Calculated properties

* Mg2Hg4Se5S in Cm: r2SCAN+D4 volume 27.4 Å^3/atom
* cubic boron arsenide, +1.5% uniaxial strain along [001]: GGA-PBEsol volume 13.8 Å^3/atom; vs experimental value: unstrained BAs (F-43m): volume = 13.63 Å³/atom (diffraction)
* AlGeP in P3m1: MS2 volume 21.4 Å^3/atom
* Rb5TlC2O6F2 in Pm: HSE volume 19.5 Å^3/atom